Calculated properties

Within PBEsol, rh-In2O3 (0001) (9.6-Å-thick slab) is found to have a calculated E_gap of 1.55 eV. In experiments on bulk In2O3 (corundum (α), R-3c), the optical gap is 3.7 eV.
A sheet of beta-GaSe (P63/mmc) (3 layers) was studied in HSE06+D3(BJ), where its calculated E_gap equals 2.12 eV. Experiment gives GaSe (P63/mmc) a band gap of 2.3 eV (film, 3 layers, 77 K, scanning tunnelling spectroscopy).
TaMo2 (110) (Fmmm, #69) (6.6-Å-thick slab) was studied in AM05, where its calculated E_gap equals 0.00 eV.
Within PW91, K3SbS4 (001) (I-43m, #217) (15.3-Å-thick slab) is found to have a calculated E_gap of 2.19 eV.
Within HSE06, In3P2Sb (100) (Imm2, #44) (8.6-Å-thick slab) is found to have a calculated E_gap of 1.82 eV.
The (10-10) surface of wurtzite GaN (P63mc) (11.0 Å film) was studied in PBE, where its calculated E_gap equals 1.71 eV. Measurements on bulk GaN (wurtzite, P63mc) find a band gap of 3.4 eV (at Γ).
Within HSE06, BiSbSe3 (Pnma, #62) is found to have a calculated E_gap of 1.43 eV.
Within PBEsol, the (100) surface of TaNbN2 (Imm2) (5.8 Å film) is found to have a calculated E_gap of 0.00 eV.
Within HSE06, HfZrN2S (Cm, #8) is found to have a calculated E_gap of 1.83 eV.
A sheet of Bi5SbTe9 (Cm) (2 layers) was studied in HSE06@PBE, where its calculated E_gap equals 0.80 eV.
Within PBEsol, GaAlNP (11-20) (P3m1, #156) (6.9-Å-thick slab) is found to have a calculated E_gap of 1.51 eV.
Within PBE+D3, Bi2O2S (100) (I4/mmm, #139) (7.6-Å-thick slab) is found to have a calculated E_gap of 1.53 eV.